Calculated properties

Crystal; Symmetry; Case; expt.; Theory; Remark; Electron affinity [eV]
ordered GaSe0.5S0.5; -; neutral sulfur-on-selenium antisite in a sheet, 36-atom cell; -; PBEsol; doubtful; 3.8
(100)-oriented Se1 Te5 Zn6 surface; C2; 6.4 Å film; -; PW91; -; 3.6
Ga2 In1 Se3; Cm; two-dimensional (2D) nanosheet, 1 layer; -; r2SCAN+D3(BJ); doubtful; 3.9
Sr2PdO3; Immm; (010) surface, 4.0 Å film; -; r2SCAN; -; 2.5
(10-10)-oriented wurtzite boron nitride surface; -; 4.4 Å film; BN (cubic, F-43m): electron affinity = -0.3 eV; HSE06; -; 1.0
phosphorus; -; substitutional antimony dopant in a sheet, 1 in 32; -; PBEsol; doubtful; 4.4
1T-PtSe2; P-3m1; sheet, 2 layers; -; rev-vdW-DF2; -; 4.7
(001)-oriented orthorhombic-I hafnium dioxide surface; -; 15.1 Å film; HfO2 (phase not stated): electron affinity = 2.5 eV; PBEsol; -; 3.9
Ga2O3; -; (0001) film, about 9 Å thick, with Sc for the outermost Ga; -; PBEsol; -; 1.3
TiSnS4; -; sheet; -; r2SCAN+rVV10; -; 6.4
(11-20)-oriented ordered Si0.5Ge0.25Sn0.25 surface; P3m1; 6.1 Å film, hydrogen-capped; -; LDA; -; 3.2
(100)-oriented Al2 La1 O6 Sc1 surface; Imm2; 7.9 Å film; -; PBEsol; doubtful: the cell's symmetry or starting geometry may have kept it from a lower structure; 3.3
4H-Ge; P63/mmc; (0001) surface, 19.7 Å film, hydrogen-capped; -; r2SCAN+D3(BJ); -; 4.0
In3Ga3Se4Te2; Cm; sheet, 2 layers; -; revPBE+D3(BJ); doubtful; 4.1
(11-20)-oriented Ba1 C1 Cl1 Hf1 surface; R3m; 7.1 Å film; -; PBE; -; 1.8
α-SnO; P4/nmm; sheet, 3 layers; SnO (P4/nmm): electron affinity = 3.8 eV (printed film about 4 nm thick, UPS); PBE+rVV10L; -; 3.9
Tl2O; R-3m; sheet, 1 layer; -; PBE+D3(BJ); -; 3.8
rock-salt BaS; Fm-3m; (110) surface, 6.8 Å film; BaS (cubic, Fm-3m): electron affinity = 0.84 eV (800 K); PBE0@PBE; -; 1.6
baddeleyite (zirconium oxide); -; (010) face, 7.9 Å film; ZrO2 (phase not stated): electron affinity = 2.07 eV; LDA; -; 1.9
(11-20)-oriented Cd1 Mg1 O3 Zn1 surface; P3m1; 5.0 Å film; -; PBEsol; -; 4.1
(11-20)-oriented lonsdaleite silicon surface; -; 11.4 Å film, hydrogen-capped; -; HSE06; -; 3.3
(10-10)-oriented wurtzite boron phosphide surface; P6_3mc; 13.8 Å film; -; SCAN; -; 4.5
(001)-oriented Hf1 O6 Sr2 Zr1 surface; P2_1/c; 11.7 Å film; -; PBE; -; 2.1
1T-SnSe2; P-3m1; sheet, 1 layer; SnSe2 (P-3m1): electron affinity = 5.18 eV (n-type); LDA; -; 5.4
platinum ditelluride; -; two-dimensional (2D) nanosheet; -; rSCAN; -; 4.2
(110)-oriented B3 titanium monocarbide surface; -; 8.3 Å film; -; PBE; -; 3.3
Pb6S5Se; P-3m1; (10-10) surface, 7.3 Å film; -; PBEsol; -; 4.2
MgCl2; -; sheet; -; r2SCAN; -; 2.5
(110)-oriented sphalerite zinc(II) selenide surface; -; 10.0 Å film; electron affinity = 4.12 eV ((110) face, photoemission ionisation energy minus band gap); HSE06; -; 3.3
Sr4Bi2O; I4/mmm; (100) surface, 5.1 Å film; -; PBEsol; -; 1.5
ScHgGaO4; R3m; (11-20) surface, 8.3 Å film; -; HSE06; -; 4.2
(11-20)-oriented wurtzite indium(III) nitride surface; -; 3.5 Å film; InN (P63mc): electron affinity = 5.7 eV; PBE; -; 4.1